Simulation summary

## Ba₂CdP₂ (barium cadmium phosphide) [Cmc2₁]
r2SCAN+rVV10 results
enthalpy of formation: -1.09 eV/atom

## La2Ir2Br [P-6m2]
DFT-r2SCAN results
ħω_p (r²SCAN): 2.06 eV
electrical resistivity of a square nanowire 8 nm wide at 300 K (r2SCAN): 128.5 μΩ cm
ρph(77 K) from Ziman's formula with r2SCAN: 28.78 μΩ cm
temperature coefficient of resistivity (TCR) due to electron-phonon scattering at 300 K, calculated with r2SCAN: 0.35 % per K
r2SCAN Drude scattering time τ at 300 K: 8.3 fs
ratio of the resistivity along the least conductive direction to that along the most conductive: 4.22

## TiReTc2 [Fm-3m]
anisotropic Eliashberg theory in PBEsol, with spin-orbit coupling results
superconducting transition temperature from anisotropic Eliashberg theory including spin-orbit coupling: 8.9 K

## PbBI₅ [P4/n]
r2SCAN+rVV10 results
volumetric mass density: 5.13 g/cc
decomposition energy (negative if stable): 70 meV per atom
E_coh: 2.67 eV/atom

## intermetallic Nb₃Os [Fm-3m]
DFT-PBEsol results
phonon-limited resistivity along the most conductive direction at 300 K: 6.53 μΩ cm
ratio of the resistivity along the least conductive direction to that along the most conductive: 1.00
phonon-limited electrical resistivity at 77 K from the Ziman formula: 0.76 μΩ cm
phonon-limited (1/ρ)(dρ/dT) at T = 300 K: 0.38 % per K
Drude transport lifetime τtr at T = 300 K: 18.1 fs
unscreened plasma energy ħω_p calculated with the PBEsol functional: 6.43 eV

## CsInTe2 [C2/c]
DFT-HSE06 results
calculated Eg^dir: 2.31 eV
calculated Eg (with SOC): 2.03 eV
lab value: CsInTe2 (I4/mcm): band gap = 2.16 eV

## Ta₅NiH₄ (tantalum nickel hydride) [P-4m2]
DFT-r2SCAN results
remark: the magnetic order is undecided
site magnetic moment (max.): 0.29 Bohr magnetons
volume magnetization μ0M: 0.07 T
Fermi-level spin polarization magnitude: 37 %
energy of the lowest non-ferromagnetic order relative to the ferromagnetic state: 2 meV per magnetic atom

## intermetallic LiMgCdIn [F-43m]
r2SCAN, from the optical spectrum results
free-carrier plasma frequency ωp: 7.65 eV

## Cd₅Te₄Cl₂ [C2]
r2SCAN+rVV10 results
magnetization M: 0.00 μB/atom

## RbHgBr₃ (rubidium mercury bromide) [Pnma]
r2SCAN+rVV10 results
me*: 0.68 m0

## TbInTa2O8 [P2]
DFT-PBEsol results
volumetric mass density: 8.54 g/cc

## LuAl₃C₃ (lutetium aluminum carbide) [P6₃/mmc]
r2SCAN+rVV10 results
conduction-band density of states effective mass: 0.85 m0
smallest principal value of the conduction-band effective mass tensor: 0.25 m0
m*e along the heaviest axis: 0.60 m0
CB to CB+1 separation ΔE at the CBM k-point: 0.36 eV
m*_DOS,h: 0.52 m0
mh* along the lightest direction: 0.15 m0

## BaAl₂S₄ (barium aluminum sulfide) [I422]
r2SCAN+rVV10 results
mean atomic volume: 25.2 Å^3/atom

## SrZnSnSe₄ (strontium zinc tin selenide) [I222]
DFT-r2SCAN results
mean atomic volume: 28.3 Å^3/atom

## LuY₂ScCl₆ (lutetium yttrium scandium chloride) [Cm]
DFT-HSE06 results
calculated Eg^dir: 1.34 eV

## Hg₃BO₃ [R-3c]
r2SCAN with independent particles and HSE06's gap results
independent-particle electronic dielectric constant: 4.68
Abbe number: 13.7
difference in optical absorption threshold between polarizations: 0.03 eV
absorption coefficient at 589 nm: 0.00 per μm

## TlGeI2Cl [Cc]
DFT-HSE06 results
calculated bandgap energy: 1.31 eV

## KNa₂Au₃Sb₂ (potassium sodium gold antimonide) [R-3m]
DFT-r2SCAN results
enthalpy of formation: -0.49 eV/atom

## PbScBr₄F [C2/m]
r2SCAN+rVV10 results
enthalpy of formation: -1.98 eV/atom

## V₅Ni₄P₄ (vanadium nickel phosphide) [I4/m]
a learned potential, quasi-harmonic to first order, on a structure that the potential relaxed and DFT didn't results
αc (300 K, MLIP): 11.2 ppm/K

## BaTh₂Pd₃P₃ (barium thorium palladium phosphide) [P-6m2]
DFT-r2SCAN results
decomposition energy (negative if stable): -15 meV per atom

## ScOsP (scandium osmium phosphide) [P-62m]
DFT-r2SCAN results
mean atomic volume: 14.9 Å^3/atom

## Li6BaZn2 [R-3m]
DFT-r2SCAN results
enthalpy of formation: -0.03 eV/atom

## KCrTe (potassium chromium telluride) [P4/nmm]
r2SCAN+rVV10 results
enthalpy of formation: -0.62 eV/atom

## Cs₂ScGaI₆ (cesium scandium gallium iodide) [R-3]
r2SCAN+rVV10 results
mean atomic volume: 42.6 Å^3/atom

## Te₂I [Pbam]
r2SCAN+D4 results
mean atomic volume: 34.7 Å^3/atom
lab value: Te2I (Pnma): volume = 35.98 Å³/atom (diffraction)

## Li₂BaP₂ (lithium barium phosphide) [I4/mmm]
a calculation of masses (PBEsol's bands fitted to HSE06's, with spin-orbit coupling) results
assured valence-band Fermi surface complexity factor Nv*K* from HSE06: 6.1
assured m*_DOS,h (HSE06): 1.86 m0

## LiZnGe [P4/nmm], wavelength: 633, thickness: 10
PBEsol, for the best-conducting or the mean polarisation results
lowest plasmon excitation energy (polarization-averaged or polarized along the best-conducting direction): 2.14 eV

## Th₂CN [R-3m]
PBEsol, Reuss's bound at 300 K results
BR (300 K, PBEsol): 163.9 GPa

## Ir₃Te₄ (iridium telluride) [C2/m]
r2SCAN+rVV10 results
mean atomic volume: 22.6 Å^3/atom

## Bi₂CrS₄Cl [C2/m]
DFT-HSE06 results
calculated Eg^dir: 2.03 eV

## Ca2ZrTiO6 [R3]
an optimally tuned hybrid (PBE-based) results
tuned fraction of short-range exact exchange: 25.0 %
Wannier function spread (tuning orbital): 1.16 Å²